First-principles data

Task: estimate the MACE-MPA-0 (machine-learned potential) result for FePtNi2 (P-6m2) (+2.4% uniaxial strain along [1-100]).
Answer: total energy per atom referenced to zero strain 4.065 meV per atom and applied uniaxial stress (σ > 0 for tension) 4.412 GPa

Q: What does r2SCAN+rVV10 give for diamond-cubic Si (Fd-3m) (at 1.5 GPa)?
A: The atomic volume is 20 Å³/atom.
In experiments on Si (Fd-3m) at ambient pressure, the volume is 20.02 Å³/atom (diffraction).

Q: What does MACE-MPA-0 (machine-learned potential) give for Li5TaO5 (C2/m)?
A: The ΔHf is -2.5 eV/atom.

Q: What does PBEsol give for PtAgCu2 (P2/m) ((001) plane strained biaxially by +2%, remaining dimensions unchanged)?
A: The average nearest-neighbor distance is 2.662 Å, the shortest center-to-vertex distance in the Pt coordination polyhedron is 2.662 Å and the distance from platinum to the furthest atom in its first coordination sphere is 2.820 Å.

Q: What does r2SCAN give for MoSiC2 (P3m1) (biaxially strained by +3% in the (10-10) plane)?
A: The atomic volume is 12 Å³/atom.

Q: What does PBEsol give for Sr2GaVO6 (P4/mmm)?
A: The calculated density is 5.690 g/cc, the average nearest-neighbor distance is 2.034 Å, the lattice parameter a is 3.838 Å, the c-axis lattice parameter is 7.764 Å and the mean distance between the gallium site and the 6 closest atoms is 1.968 Å.

Task: estimate the PBEsol result for GeSi2O6 (C222) (biaxially strained by +2% in the (100) plane).
Answer: total energy per atom referenced to zero strain 5.705 meV per atom and average of the two in-plane principal stresses (tension taken as positive) 3.216 GPa

Q: What does MACE-MPA-0+D3(BJ) (machine-learned potential) give for RuNiSi2 (P21) (remark: without LO-TO splitting)?
A: The ω_max(Γ) is 403 cm^-1.